First-principles data

Q: What does WC give for a (100)-oriented titania-II surface (11.3-Å-thick slab)?
A: The EA is 5.26 eV.
Experimentally, TiO2 (phase not stated) has an electron affinity of 3.9 eV.

Q: What does PBE give for a (11-20)-oriented SnSi$_5$ surface in P3m1, No. 156 (H-capped slab of thickness 8.0 Å)?
A: The EA is 3.52 eV.

Q: What does PBEsol give for a (110)-oriented gallium(III) phosphide surface (11.5-Å-thick slab)?
A: The EA is 4.28 eV.
In the lab, it shows an electron affinity of 3.45 eV (single crystal, (110) face, cleaved surface, approximate preliminary value, photoemission).

Q: What does HSE06@PBE give for the (100) surface of cassiterite (stannic oxide) (4.8-Å-thick slab)?
A: The EA is 6.17 eV.
Experiment gives SnO2 (rutile, P42/mnm) an electron affinity of 4.5 eV (approximate, from conduction band minimum versus vacuum).

Q: What does PBE give for a (11-20)-oriented In$_2$AlP$_2$As surface in P3m1, No. 156 (4.2-Å-thick slab)?
A: The EA is 3.57 eV.

Q: What does PBE give for a (001)-oriented NaCl-type thallium(I) iodide surface (3.6-Å-thick slab)?
A: The EA is 2.60 eV.
Experiment gives TlI (Cmcm) an electron affinity of 3 eV (p-type).

Q: What does HSE06 give for a sheet of Sb3In2GaSe6Te3 (remark: doubtful)?
A: The EA is 3.98 eV.

Task: estimate the HSE06@PBE result for a two-dimensional crystal of orthorhombic tin monoselenide in Pnma, No. 62 (3-layer-thick film).
Answer: EA 3.48 eV
Experiment gives SnSe (orthorhombic (GeS-type, Pnma)) an electron affinity of 4.03 eV ((100) face, photoemission plus optical absorption).

Q: What does PW91 give for a (010)-oriented InGaPAs surface in Cm, No. 8 (6.2-Å-thick slab)?
A: The EA is 4.51 eV.

Q: What does PBE give for the (001) surface of orthorhombic NaTaO3 in Pnma (11.1 Å film)?
A: The EA is 3.27 eV.

Q: What does rev-vdW-DF2 give for a two-dimensional crystal of TiPt$_2$S$_2$Se$_4$ in Cm, No. 8 (1 ML) (remark: doubtful)?
A: The EA is 5.02 eV.

Task: estimate the rSCAN result for a (110)-oriented 3C-silicon carbide surface (H-capped slab of thickness 6.2 Å).
Answer: EA 2.56 eV

Q: What does PBE give for a (100)-oriented hafnium germanate surface in Cmmm, No. 65 (13.1-Å-thick slab)?
A: The EA is 6.76 eV.

Task: estimate the HSE06@PBE result for a two-dimensional crystal of rhombohedral bismuth iodide in R-3, No. 148 (2-layer-thick film).
Answer: EA 3.71 eV

Q: What does optB88-vdW give for a two-dimensional crystal of ordered W$_{0.5}$Mo$_{0.5}$Se$_2$ in Pmma, No. 51 (4-layer-thick film)?
A: The EA is 4.20 eV.

Q: What does vdW-DF give for the (110) surface of chalcopyrite AgGaS2 in I-42d (4.1 Å film)?
A: The EA is 3.70 eV.

Q: What does PBEsol give for a (100)-oriented SnHfO$_4$ surface in Cmmm, No. 65 (6.8-Å-thick slab)?
A: The EA is 5.97 eV.

Q: What does rev-vdW-DF2 give for a two-dimensional crystal of WMoS$_2$Te$_2$ in Cm, No. 8 (2-layer-thick film)?
A: The EA is 4.04 eV.

Task: estimate the PBE0@PBE result for a two-dimensional crystal of Sn$_3$GeSSe$_7$ in Pm, No. 6 (2-layer-thick film) (remark: doubtful).
Answer: EA 5.04 eV

Q: What does PBE give for a (11-20)-oriented HfSiC$_2$ surface in P3m1, No. 156 (8.3-Å-thick slab)?
A: The EA is 2.88 eV.

Q: What does PBE give for the (11-20) surface of Hg2Zn3S4Se in R3m (4.0 Å film)?
A: The EA is 3.38 eV.

Task: estimate the LDA result for a (001)-oriented calcium iodide surface in Pnnm, No. 58 (9.1-Å-thick slab).
Answer: EA 2.67 eV

Task: estimate the PBE result for a (0001)-oriented β-germanium(IV) nitride surface in P6$_3$/m, No. 176 (6.2-Å-thick slab).
Answer: EA 5.06 eV

Q: What does PBEsol give for the (010) surface of Al2AsN in Cm (3.6 Å film)?
A: The EA is 3.31 eV.

Q: What does PBE+D3(BJ) give for a two-dimensional crystal of ordered Mg$_{0.5}$Zn$_{0.5}$Cl$_2$ in C2/m, No. 12 (2-layer-thick film)?
A: The EA is 3.39 eV.

Q: What does PBEsol give for a (100)-oriented Li$_2$ScInO$_4$ surface in I-4m2, No. 119 (8.5-Å-thick slab)?
A: The EA is 2.72 eV.

Q: What does LDA give for a (11-20)-oriented sodium bismuth sulfide surface in R-3m, No. 166 (4.0-Å-thick slab)?
A: The EA is 2.79 eV.

Task: estimate the PBEsol result for the (11-20) surface of geikielite (magnesium metatitanate) (10.2-Å-thick slab).
Answer: EA 3.84 eV

Q: What does r2SCAN give for the (001) surface of PbSeO3 in P21/m (6.4 Å film)?
A: The EA is 1.83 eV.

Q: What does PBEsol give for a (11-20)-oriented InGaAlP$_3$ surface in P3m1, No. 156 (7.9-Å-thick slab)?
A: The EA is 4.19 eV.

Task: estimate the vdW-DF-C09 result for a (11-20)-oriented ordered Mg$_{0.75}$Zn$_{0.25}$O surface in R-3m, No. 166 (6.0-Å-thick slab).
Answer: EA 3.06 eV

Q: What does PBE+D3(BJ) give for a sheet of PtPBr in P3m1 (3 layers) (remark: doubtful)?
A: The EA is 4.65 eV.